Calculated properties

Measurements on Cr2B (I4/mcm) find a volume of 9.67 Å³/atom (diffraction). Within MACE-MPA-0 (machine-learned potential), tetragonal Cr2B is found to have an average volume per atom of 9 Å3/atom.
Pt6AlGa [R-3m] (2 + 2 superlattice) was studied in r2SCAN, where its average volume per atom equals 15 Å3/atom.
LuScSe2 [P-3m1] (4 + 4 superlattice) was studied in r2SCAN, where its average volume per atom equals 21 Å3/atom.
Within EAM (force field), TaNi2Pd [Pmmn] is found to have an average volume per atom of 13 Å3/atom.
Within LDA, Hf4AgHgN2 [P-3m1] (2 + 2 superlattice) is found to have an average volume per atom of 15 Å3/atom.
Within HSE06, TaNbPd2 [Pmma] (1 + 1 superlattice) is found to have an average volume per atom of 16 Å3/atom.
Within PET-OMAD-S (machine-learned potential), Cs3RbK2BiAs [P3m1] (1 + 1 superlattice) is found to have an average volume per atom of 46 Å3/atom.
Within PBEsol, Ba2CPNBr2 [Cm] is found to have an average volume per atom of 29 Å3/atom.
Within r2SCAN, HfTiC [R3m] (1 + 1 superlattice) is found to have an average volume per atom of 15 Å3/atom.
In experiments on HfGeO4 (I41/a), the volume is 10.34 Å³/atom (diffraction). Within MACE-MPA-0 (machine-learned potential), HfGeO4 [I4_1/amd] is found to have an average volume per atom of 12 Å3/atom.
ZrSn [Cmcm] was studied in SG4, where its average volume per atom equals 22 Å3/atom.
Within OFR2, Sr2Ag2AsBi [P3m1] is found to have an average volume per atom of 27 Å3/atom.